Calculated properties

PBE+U run on MgCdMn2O4 (space group Cmmm) finished: cell volume per atom = 11.5 Å³/atom
PBE run on Ca3AsN (space group Pm-3m) finished: cell volume per atom = 21.6 Å³/atom; vs lab value: Ca3AsN (Pnma): volume 21.54 Å³/atom (diffraction)
PBE run on CrHfTaO6 (space group P312) finished: computed E_g^dir = 1.95 eV
RPBE against the same mixture run on ordered PtSn0.5Si0.5 (space group Pmn2_1), compare: mixture finished: RPBE energy relative to the mixture of competing phases = 49 meV atom⁻¹
r2SCAN+rVV10 run on HfTa5Se3 (space group Pmmn) finished: E_f = -0.66 eV/atom
rev-vdW-DF2 run on PmHBr2 (space group P63/mmc) finished: cell volume per atom = 23.5 Å³/atom
r2SCAN+rVV10 run on Tl2InBr3 (space group Cmcm) finished: G = 9 GPa, Young's modulus E = 23 GPa
r2SCAN+U run on Fe8O11 (space group C2) finished: magnetic moment per atom = 0.42 μB per atom
PBEsol run on Li2BeF4 (space group Fd-3m) finished: density = 2.82 g/cm³
r2SCAN run on SrPd2Zn (space group R-3m) finished: cell volume per atom = 19.2 Å³/atom
HSE06 run on IrTeBr (space group P6_3mc) finished: computed E_g^dir = 2.30 eV
r2SCAN run on Fe6ZnGe6 (space group P6/mmm) finished: E_f = 0.05 eV/atom
r2SCAN+rVV10 run on BiAuSe2 (space group P-3m1) finished: E_f = -0.10 eV/atom
r2SCAN run on Y2ZrO4S (space group R-3m) finished: cell volume per atom = 14.3 Å³/atom
PBEsol run on Ti5Te4 (space group I4/m) finished: magnetic moment per atom = 0.00 μB per atom
RPBE run on Ti7Ni16Si6 (space group Fm-3m), compare: mixture finished: RPBE equilibrium volume = 12.59 Å³/atom, formation energy computed using the RPBE functional = -0.620 eV/atom
r2SCAN run on Y3Mn3Ga2Ge (space group P-62m) finished: cell volume per atom = 20.5 Å³/atom
r2SCAN+U run on BaFeO3 (space group P6_3mc) finished: magnetic moment per atom = 0.00 μB per atom; vs lab value: BaFeO3 (cubic perovskite, Pm-3m): saturation moment per atom 0.7 μB (powder, in a saturating field, magnetisation)
r2SCAN run on Sc2In (space group P6_3/mmc) finished: compression modulus = 71 GPa
PBE run on MgBeB (space group F-43m) finished: magnetic moment per atom = 0.00 μB per atom
DD-r2SCANH with spin-orbit coupling run on MgInSe2 (space group I-4) finished: computed bandgap = 0.95 eV
r2SCAN run on SrYbAg2Sb2 (space group P3m1), NSP calculation finished: G = 28 GPa, Young's modulus E = 70 GPa
r2SCAN+rVV10 run on CuSi2O5 (space group Imm2) finished: E_f = -2.41 eV/atom
r2SCAN run on Li2CoGeO4 (space group Pmn2_1) finished: density = 4.06 g/cm³, cohesive energy of the solid = 4.78 eV/atom